First-principles data

Calculations on CuInS2 (copper indium sulfide) [R3m, #160] with GGA-PBEsol (remark: without LO-TO splitting) yield a highest Γ-point phonon frequency of 332 cm⁻¹. Measurements on CuInS2 (I-42d) find a highest zone-centre phonon of 328 cm⁻¹ (infrared spectroscopy).

With PET-OMAD-S (machine-learned potential), we obtain for Sc2MoAl2Ga [C2/m] (+3.6% shear strain between [010] and [100]) (remark: without LO-TO splitting) a highest Γ-point phonon frequency of 425 cm⁻¹.

Calculations on Sn3S2Se4 [P-3m1] with rVV10 (remark: without LO-TO splitting) yield a highest Γ-point phonon frequency of 294 cm⁻¹.

Calculations on HfZr2Rh6Ga3 [Immm] (at 2.5 GPa) with GGA-PBEsol (remark: without LO-TO splitting) yield a highest Γ-point phonon frequency of 231 cm⁻¹.

Calculations on TaScP2 [P4/mmm, #123] with SevenNet-0 (machine-learned potential) (remark: without LO-TO splitting) yield a highest Γ-point phonon frequency of 327 cm⁻¹.

With GGA-PBEsol, we obtain for Al4Ga2P3As3 [P3m1, #156] (remark: without LO-TO splitting) a highest Γ-point phonon frequency of 451 cm⁻¹.

Calculations on AlZnScO4 [R3m, #160] with rigid-ion Morse (force field) (remark: without LO-TO splitting) yield a highest Γ-point phonon frequency of 795 cm⁻¹.

With r²SCAN, we obtain for L21 SnPd2Y (at 7.5 GPa) (remark: without LO-TO splitting) a highest Γ-point phonon frequency of 189 cm⁻¹.

With GGA-PBEsol, we obtain for LiCs2OCl [P4/mmm, #123] (remark: without LO-TO splitting) a highest Γ-point phonon frequency of 619 cm⁻¹.

With GGA-PBEsol, we obtain for MoFr2OBr5 [I4mm, #107] (at the lattice parameters of Fr2MoOCl5) (remark: without LO-TO splitting) a highest Γ-point phonon frequency of 950 cm⁻¹.

With PET-MAD-S 1.6 (machine-learned potential), we obtain for AgCuMo5Ti [Pmm2, #25] (remark: without LO-TO splitting) a highest Γ-point phonon frequency of 304 cm⁻¹.

Calculations on Cu2ZnSnSe3Te [Cm] (+1.2% biaxial strain in the (001) plane) with r²SCAN (remark: without LO-TO splitting) yield a highest Γ-point phonon frequency of 216 cm⁻¹.

With GGA-PBEsol, we obtain for Zr8Sn3Ge [P422] (remark: without LO-TO splitting) a highest Γ-point phonon frequency of 261 cm⁻¹.

Calculations on TlHg2LiSe2S2 [C2, #5] with MACE-MPA-0 (machine-learned potential) (remark: without LO-TO splitting) yield a highest Γ-point phonon frequency of 324 cm⁻¹.

Calculations on Ga4V2Zn [I4/mmm, #139] with PET-OMAD-S (machine-learned potential) (remark: without LO-TO splitting) yield a highest Γ-point phonon frequency of 301 cm⁻¹.

With PET-OMat-S (machine-learned potential), we obtain for CoSrF6 [R-3m, #166] (under uniaxial strain of +0.75% in the [1-100] direction) (remark: without LO-TO splitting) a highest Γ-point phonon frequency of 578 cm⁻¹.

With PET-OMat-S (machine-learned potential), we obtain for NbZrHfN3 [P6_3mc, #186] (remark: without LO-TO splitting) a highest Γ-point phonon frequency of 641 cm⁻¹.

With HSE, we obtain for Ni2Ti [Cmcm, #63] (under uniaxial strain of +2% in the [010] direction) (remark: without LO-TO splitting) a highest Γ-point phonon frequency of 292 cm⁻¹.

With GGA-PBEsol, we obtain for ordered W0.4Mo0.6C [P-6m2, #187] (remark: without LO-TO splitting) a highest Γ-point phonon frequency of 739 cm⁻¹.

With GGA-PBEsol, we obtain for Ga2AlBP4 [R3m] (-2.25% biaxial strain in the (11-20) plane) (remark: without LO-TO splitting) a highest Γ-point phonon frequency of 746 cm⁻¹.

Calculations on Rb2NbSeCl5 [I4mm] (at 6 GPa) with r²SCAN (remark: without LO-TO splitting) yield a highest Γ-point phonon frequency of 368 cm⁻¹.

With GGA-PBEsol, we obtain for GaMo2C MAX phase [P6_3/mmc, #194] (under uniaxial strain of +2% in the [1-100] direction, other dimensions fixed) (remark: without LO-TO splitting) a highest Γ-point phonon frequency of 620 cm⁻¹.

With GGA-PBEsol, we obtain for Zr2CuGe [P4/mmm] (remark: without LO-TO splitting) a highest Γ-point phonon frequency of 258 cm⁻¹.

With PET-OMAD-S (machine-learned potential), we obtain for InTa3 [Pm-3n, #223] (remark: without LO-TO splitting) a highest Γ-point phonon frequency of 211 cm⁻¹.